With SevenNet-l3i5 (machine-learned potential), we obtain for tetragonal ordered Hf0.75Ti0.25S2 (space group I-42m) a volume of 20.3 Å³/atom.
With DFT (PBE), we obtain for orthorhombic Co5Ir (space group Amm2) (under 6 GPa) a volume of 11.3 Å³/atom.
With MACE-MPA-0 (machine-learned potential), we obtain for SmNiFeSn2 (space group I-4m2) a volume of 20.6 Å³/atom.
Calculations on trigonal SnMg2SrH8 (space group P-3m1) with DFT (PBE) yield a volume of 16.6 Å³/atom.
With SevenNet-l3i5 (machine-learned potential), we obtain for orthorhombic Ni2MgO4 (space group Fddd) (remark: not the ground state) a volume of 10.3 Å³/atom.
Calculations on RuCoNi2Si8 (space group Cm) with SevenNet-0 (machine-learned potential) yield a volume of 13.7 Å³/atom.
Calculations on monoclinic dilead trioxide (space group P21/c) with PET-MAD-S 1.6 (machine-learned potential) yield a volume of 15.7 Å³/atom. In experiments on it, the volume is 15.28 Å³/atom (diffraction).
With PET-OMat-S (machine-learned potential), we obtain for tetragonal Zn2Ni9Nb (space group P4/mmm) a volume of 11.7 Å³/atom.
Calculations on trigonal ordered Ge0.875Sn0.125 (space group P3m1) with GFN1-xTB (tight binding) yield a volume of 25.2 Å³/atom.
With DFT (PBEsol), we obtain for orthorhombic ordered Pt2Ge0.5Si0.5 (space group Pmn21) a volume of 14.9 Å³/atom.
Calculations on L21 AlAu2Mn with DFT (PBEsol) yield a volume of 15.7 Å³/atom.
Calculations on orthorhombic NiCo2Fe3 (space group Cmmm) with MACE-MPA-0 (machine-learned potential) yield a volume of 11.7 Å³/atom.
Calculations on tetragonal lead zirconate titanate 50/50 (space group P4/mmm) (under 9 GPa) with SevenNet-0 (machine-learned potential) yield a volume of 13.1 Å³/atom.
With DFT (PBE), we obtain for tetragonal Ag5V4 (space group I4/mmm) a volume of 16.2 Å³/atom.
With AM05, we obtain for monoclinic Zn2Be2STe3 (space group Cm) (biaxially strained by +2% in the (001) plane) a volume of 23.6 Å³/atom.
With r2SCAN meta-GGA, we obtain for rock salt magnesium monosulfide a volume of 17.5 Å³/atom. As measured, it has a volume of 17.61 Å³/atom (diffraction).
With PET-MAD-S 1.6 (machine-learned potential), we obtain for trigonal ordered In0.5Sc0.5N (space group P3m1) a volume of 15.0 Å³/atom.
Calculations on matlockite-type SrFBr with DFT (PBE) yield a volume of 22.7 Å³/atom.
With r2SCAN+D3(BJ)-ATM, we obtain for bcc titanium a volume of 16.9 Å³/atom. Measurements on Ti (Im-3m) find a volume of 17.68 Å³/atom (298 K, diffraction).
Calculations on Hf3Zr2N5 (space group R-3m) with DFT (PBE) yield a volume of 11.9 Å³/atom.
With DFT (PBEsol), we obtain for tetragonal Hf2LaRbO6 (space group P4/mmm) a volume of 13.7 Å³/atom.
Calculations on h-magnesium monoxide with PBE+D3(BJ) yield a volume of 11.1 Å³/atom. When MgO (Fm-3m) is measured, the volume is 9.34 Å³/atom (diffraction).
With EAM (force field), we obtain for monoclinic AgW3Ta (space group Cm) (under 5 GPa) a volume of 16.6 Å³/atom.
With rev-vdW-DF2, we obtain for rhombohedral Bi2Sn2Te5 (space group R3m) a volume of 34.4 Å³/atom.
With PBE+D3(BJ), we obtain for monoclinic ordered InTe0.5Se0.5 (space group Cm) a volume of 32.4 Å³/atom.
Calculations on alpha-hafnium metal with DFT (PBE) yield a volume of 22.5 Å³/atom. In experiments on Hf (P63/mmc), the volume is 22.38 Å³/atom (diffraction).
Calculations on nordenskiöldine (CaB2SnO6) (biaxially strained by -0.5% in the (10-10) plane) with CHGNet 0.3.0 (machine-learned potential) yield a volume of 11.3 Å³/atom. When unstrained CaB2SnO6 (R-3) is measured, the volume is 10.96 Å³/atom (diffraction).
With DFT (PBEsol), we obtain for tetragonal AlRuLa2O6 (space group I4/m) (biaxially strained by +0.5% in the (001) plane) a volume of 11.5 Å³/atom.
Calculations on orthorhombic MoHf3N2 (space group Amm2) with PET-OMat-S (machine-learned potential) yield a volume of 14.6 Å³/atom.
With PET-OMat-S (machine-learned potential), we obtain for 4H-carborundum (biaxially strained by -3% in the (0001) plane) a volume of 9.9 Å³/atom. Experiment gives unstrained SiC (27-layer polytype, R3m) a volume of 10.34 Å³/atom (diffraction).
Calculations on tetragonal ordered W0.5Mo0.5O3 (space group P4/nmm) (under 5 GPa) with r2SCAN meta-GGA yield a volume of 13.6 Å³/atom.
Calculations on orthorhombic ReMo2TiS8 (space group Imm2) (+1% uniaxial deformation along [100]) with GFN1-xTB (tight binding) (remark: doubtful: it relaxed to a cell whose proportions differ from the given one's by over 8%) yield a volume of 17.2 Å³/atom.